Computed values

Formula & Symmetry & Theory & Remark & Result & expt. \\
\hline
GeTaN$_3$ & I-4m2, #119 & DFT (r2SCAN) & the magnetic order is undecided & highest magnetic moment on any atom 0.12 μB; net magnetization 0.04 T; absolute value of the spin polarization at E$_F$ 75 % & - \\
marcasite lithium superoxide & Pnnm, #58 & hybrid DFT (HSE06) & - & highest magnetic moment on any atom 0.29 μB; net magnetization 0.00 T; energy of the lowest non-ferromagnetic order relative to the ferromagnetic state -26 meV per magnetic atom & - \\
NiPtGeO$_5$ & P1, #1 & r²SCAN+U & - & highest magnetic moment on any atom 1.69 μB; net magnetization 0.00 T; energy of the lowest non-ferromagnetic order relative to the ferromagnetic state -11 meV per magnetic atom & - \\
Co2ZnSi & Fm-3m & DFT (r2SCAN) & - & highest magnetic moment on any atom 0.63 μB; net magnetization 0.00 T; absolute value of the spin polarization at E$_F$ 0.00 %; energy of the lowest non-ferromagnetic order relative to the ferromagnetic state -30 meV per magnetic atom & - \\
Fe$_5$B$_3$ & I4/mcm, #140 & DFT (r2SCAN) & - & highest magnetic moment on any atom 2.42 μB; net magnetization 1.88 T; absolute value of the spin polarization at E$_F$ 21 %; energy of the lowest non-ferromagnetic order relative to the ferromagnetic state 103 meV per magnetic atom & - \\
Ag$_2$FeSbC$_2$O$_4$F$_{12}$ & Cm, #8 & r²SCAN+rVV10 & - & highest magnetic moment on any atom 3.89 μB; net magnetization 0.17 T; energy of the lowest non-ferromagnetic order relative to the ferromagnetic state 17 meV per magnetic atom & - \\
Zr$_2$CrAg & I4/mmm, #139 & DFT (r2SCAN) & - & highest magnetic moment on any atom 2.70 μB; net magnetization 0.00 T; absolute value of the spin polarization at E$_F$ 0.00 %; energy of the lowest non-ferromagnetic order relative to the ferromagnetic state -350 meV per magnetic atom & - \\
LiNi2O4 & Imma & r²SCAN+U & - & highest magnetic moment on any atom 0.95 μB; net magnetization 0.18 T; energy of the lowest non-ferromagnetic order relative to the ferromagnetic state 3.4 meV per magnetic atom & - \\
NiTeO4 & P21/c & PBE0 & - & highest magnetic moment on any atom 1.72 μB; net magnetization 0.00 T; energy of the lowest non-ferromagnetic order relative to the ferromagnetic state -13 meV per magnetic atom & - \\
FeVO4 & Pc & r²SCAN+U & - & highest magnetic moment on any atom 3.80 μB; net magnetization 0.00 T; energy of the lowest non-ferromagnetic order relative to the ferromagnetic state -221 meV per magnetic atom & FeVO4 (P-1): ordered moment = 4.51 μB (for Fe, the largest of three sites, along the ellipse's major axis, at 2 K, by neutron diffraction) \\
Ru$_2$VO$_5$ & C2/c, #15 & r²SCAN+U & - & highest magnetic moment on any atom 1.09 μB; net magnetization 0.14 T; absolute value of the spin polarization at E$_F$ 89 %; energy of the lowest non-ferromagnetic order relative to the ferromagnetic state 12 meV per magnetic atom & - \\
MoO (molybdenum(II) oxide) & P2$_1$/m, #11 & DFT (r2SCAN) & - & highest magnetic moment on any atom 0.32 μB; net magnetization 0.00 T; absolute value of the spin polarization at E$_F$ 0.00 %; energy of the lowest non-ferromagnetic order relative to the ferromagnetic state -8 meV per magnetic atom & - \\
Nb$_2$VO$_5$ & Cmcm, #63 & r²SCAN+U & - & highest magnetic moment on any atom 1.78 μB; net magnetization 0.65 T; absolute value of the spin polarization at E$_F$ 100 %; energy of the lowest non-ferromagnetic order relative to the ferromagnetic state 10 meV per magnetic atom & - \\
Ca$_2$Mn$_2$C$_3$ & C2/m, #12 & DFT (r2SCAN) & - & highest magnetic moment on any atom 1.30 μB; net magnetization 0.00 T; absolute value of the spin polarization at E$_F$ 0.00 %; energy of the lowest non-ferromagnetic order relative to the ferromagnetic state -11 meV per magnetic atom & - \\
Mg$_3$Mn$_2$N$_4$ & C2/m, #12 & DFT (r2SCAN) & - & highest magnetic moment on any atom 2.95 μB; net magnetization 0.03 T; absolute value of the spin polarization at E$_F$ 29 %; energy of the lowest non-ferromagnetic order relative to the ferromagnetic state -155 meV per magnetic atom & - \\
NiPd$_2$Zn & I4/mmm, #139 & DFT (r2SCAN) & - & highest magnetic moment on any atom 0.87 μB; net magnetization 0.00 T; absolute value of the spin polarization at E$_F$ 0.00 %; energy of the lowest non-ferromagnetic order relative to the ferromagnetic state -14 meV per magnetic atom & - \\
Y$_2$Fe$_3$Ir & R-3m, #166 & DFT (r2SCAN) & - & highest magnetic moment on any atom 2.82 μB; net magnetization 0.76 T; absolute value of the spin polarization at E$_F$ 41 %; energy of the lowest non-ferromagnetic order relative to the ferromagnetic state 128.7 meV per magnetic atom & - \\
Hf$_5$Fe$_2$Cu & P3m1, #156 & DFT (r2SCAN) & the magnetic order is undecided & highest magnetic moment on any atom 2.61 μB; net magnetization 0.30 T & - \\
MnAl$_2$Sn & P4$_2$/mnm, #136 & DFT (r2SCAN) & - & highest magnetic moment on any atom 2.29 μB; net magnetization 0.00 T; absolute value of the spin polarization at E$_F$ 0.00 %; energy of the lowest non-ferromagnetic order relative to the ferromagnetic state -71 meV per magnetic atom & - \\
Au$_2$IrO$_3$ & Pm, #6 & DFT (r2SCAN) & - & highest magnetic moment on any atom 0.41 μB; net magnetization 0.01 T; absolute value of the spin polarization at E$_F$ 4 % & - \\
ZnNi2GeO5 & R-3m & r²SCAN+U & - & highest magnetic moment on any atom 1.71 μB; net magnetization 0.13 T; energy of the lowest non-ferromagnetic order relative to the ferromagnetic state -6 meV per magnetic atom & - \\
Mn$_2$IrO$_6$ & P321, #150 & r²SCAN+U & - & highest magnetic moment on any atom 3.36 μB; net magnetization 0.64 T; absolute value of the spin polarization at E$_F$ 100 %; energy of the lowest non-ferromagnetic order relative to the ferromagnetic state 73 meV per magnetic atom & - \\
HgCoF6 & Fm-3m & hybrid DFT (HSE06) & - & highest magnetic moment on any atom 3.49 μB; net magnetization 0.00 T; energy of the lowest non-ferromagnetic order relative to the ferromagnetic state -27 meV per magnetic atom & - \\
TaMoO$_4$ & P-42$_1$m, #113 & r²SCAN+U & - & highest magnetic moment on any atom 1.72 μB; net magnetization 0.00 T; energy of the lowest non-ferromagnetic order relative to the ferromagnetic state -8 meV per magnetic atom & - \\